Q: What does r2SCAN give for cubic perovskite YAlO3?
A: The volume is 10.0 Å³/atom.
In experiments on YAlO3 (P63/mmc), the volume is 12.34 Å³/atom (diffraction).

Task: estimate the PBEsol result for AgCu2Sn [#216].
Answer: volume 15.5 Å³/atom

Task: estimate the PET-OMat-S (machine-learned potential) result for TiIrO4 [#14] (-1% strain applied along the [001] axis).
Answer: volume 10.9 Å³/atom

Q: What does PBE give for PtGe [#216]?
A: The volume is 22.2 Å³/atom.
In experiments on PtGe (Pnma), the volume is 16.08 Å³/atom (diffraction).

Q: What does PBEsol give for LaTeF [#129]?
A: The volume is 22.7 Å³/atom.

Task: estimate the r²SCAN+D3(BJ) result for HfZr2SnTe8 [#8].
Answer: volume 31.3 Å³/atom

Q: What does PBEsol give for LiCu2 [#191]?
A: The volume is 12.2 Å³/atom.

Task: estimate the PBE result for CoRu2Si6 [#164].
Answer: volume 14.3 Å³/atom

Q: What does LDA give for In4AsP3 [#215]?
A: The volume is 25.3 Å³/atom.

Q: What does PET-OMat-S (machine-learned potential) give for Nb3VC2N2 [Cm]?
A: The volume is 10.9 Å³/atom.

Q: What does PBEsol give for La2TiCoS6 [#225]?
A: The volume is 18.9 Å³/atom.

Task: estimate the PET-MAD-S 1.6 (machine-learned potential) result for IrNiGeSi [Pm].
Answer: volume 13.8 Å³/atom

Task: estimate the PBEsol result for Ga2CO [#187].
Answer: volume 11.8 Å³/atom

Task: estimate the PBE result for PbSiGe2 [P3m1] (-1.6% biaxial strain in the (0001) plane).
Answer: volume 26.7 Å³/atom

Q: What does rev-vdW-DF2 give for Ga2BiI [#187]?
A: The volume is 33.9 Å³/atom.

Q: What does r2SCAN give for Sr2TiRuO6 [#87] (-1.5% strain applied along the [001] axis)?
A: The volume is 12.0 Å³/atom.

Task: estimate the r2SCAN result for MgLaScO4 [#107].
Answer: volume 12.3 Å³/atom

Task: estimate the LDA result for NiSe [#225].
Answer: volume 14.3 Å³/atom
Measurements on NiSe (P63/mmc) find a volume of 15.51 Å³/atom (diffraction).

Q: What does PBEsol give for NbTeF2 [#123]?
A: The volume is 22.0 Å³/atom.

Task: estimate the LDA result for Cu [Fm-3m].
Answer: volume 10.9 Å³/atom
Experiment gives Cu (Fm-3m) a volume of 11.58 Å³/atom (diffraction).

Task: estimate the PBE result for L21 Ru2FeSn.
Answer: volume 15.4 Å³/atom
Measurements on it find a volume of 14.91 Å³/atom (diffraction).

Task: estimate the PBE result for stannite Cu2MnSnS4 [#121] (-1.5% (100) biaxial strain).
Answer: volume 20.5 Å³/atom

Task: estimate the PBE result for inverse spinel MgGa2O4 [#74].
Answer: volume 10.5 Å³/atom

Task: estimate the r2SCAN result for In5P2As3 [#44] (+0.75% (010) biaxial strain).
Answer: volume 27.6 Å³/atom